Simulation summary

We ran HSE06 on CsRb2TlAt4 (Pmm2) and found that its calculated bandgap is 2.92 eV. We ran r2SCAN+rVV10 on As5 Cd1 Cu1 Si3 (No. 33) and found that its magnetic moment is 0.00 μ_B/atom. When B1 Li1 O4 Si1(102) (No. 7) is calculated with r²SCAN, the surface formation energy is 1.03 J m⁻². When F8 Sb1 V1 (No. 14) is calculated with r2SCAN+rVV10, the calculated lowest direct bandgap is 2.22 eV. When ordered Ge0.5Si0.5 (No. 151) (no spin) is calculated with r²SCAN, the formation enthalpy is 0.07 eV/atom. When Fe5 V3 Zn2 (No. 51) is calculated with r²SCAN, the maximum atomic magnetic moment μ_max is 2.75 Bohr magnetons, the saturation magnetic polarisation J_s is 0.00 T and the magnitude of the spin polarization at the Fermi level is 0.00 %. We ran r²SCAN on MgMn2Pd3 (P4/mmm) and found that its saturation magnetic polarisation J_s is 0.00 T, its magnitude of the spin polarization at the Fermi level is 0.00 % and its energy of the lowest non-ferromagnetic order relative to the ferromagnetic state is -84 meV per magnetic atom. When CsCl-type CsAu (Pm-3m) is calculated with r²SCAN, the average volume per atom is 39.0 Å3/atom. Experimentally, CsAu (Pm-3m) has a volume of 38.60 Å³/atom (293 K, diffraction). When LaCu3Sb2 (P21/m) is calculated with r2SCAN+rVV10, the average volume per atom is 20.2 Å3/atom. We ran r²SCAN on B4 Mn2 Ta1 (No. 71) and found that its volumetric mass density is 8.98 g/cm3, its energy relative to the most stable decomposition products is -13 meV/atom, its cohesive energy of the solid is 6.17 eV/atom and its total density of states (TDOS) at E_F is 0.24 per eV per atom. When Fe6 H1 (No. 129) (double counting: fixed, kelvin: 600) is calculated with r2SCAN+DMFT at 600 K with a fixed double counting, the spectral weight on magnetic ions normalised to the total at the poorer edge of the DMFT energy gap, assigned 0 if there is no gap or a broad band sets it is 0.00 %. When Mg3 O2 S1 (No. 143) is calculated with r2SCAN+rVV10, the average volume per atom is 12.2 Å3/atom. When Ru1 Si4 Zr4(001) (No. 12) is calculated with r²SCAN, the surface formation energy is 1.90 J m⁻². When TaB6 (R-3m) (no spin) is calculated with r²SCAN, the volumetric mass density is 7.13 g/cm3, the cohesive energy of the solid is 6.64 eV/atom and the total density of states (TDOS) at E_F is 0.126 per eV per atom. When Mn2 Nb1(102) (No. 139) is calculated with r2SCAN+rVV10, the surface formation energy is 2.34 J m⁻². When Fe1 O6 Sb3 (No. 161) is calculated with r2SCAN+U+rVV10, the volumetric mass density is 4.63 g/cm3 and the energy relative to the most stable decomposition products is 114 meV/atom.